First-principles data

formula; symmetry; system; expt.; theory; vacuum work function [eV]
Rh₉Sc₂La; C2/m; (100) surface plane, 8.4 Å thick layer; -; vdW-DF3-opt2; 4.7
SrSb₂; P2₁/m; (110) surface plane, 12.7 Å thick layer; -; HSE06; 4.3
TaSe₂; R3̄m; atomically thin sheet, 4-layer; TaSe2 (P63/mmc): work function = 5.5 eV (film, 4 layers, in-situ ultraviolet photoemission); optB88-vdW; 5.0
PdYAs; Pnma; (100) surface plane, 10.4 Å thick layer; -; r²SCAN+D3(BJ)-ATM; 2.5